First-principles data

[PBE+D3(BJ)] β-gallium selenide, +0.8% (0001) biaxial strain (remark: without LO-TO splitting): highest phonon wavenumber at q = 0 (without LO–TO splitting) = 300 cm-1 [measured: unstrained GaSe (hexagonal layered (beta), P63/mmc): highest zone-centre phonon = 306.4 cm⁻¹ (single crystal, Raman scattering)]
[PBE] orthorhombic TiZrGe2 (space group No. 65), at 5 GPa: near-Fermi-level density of states (DOS, window half-width ≈ 0.2 eV) = 0.504 states/eV per atom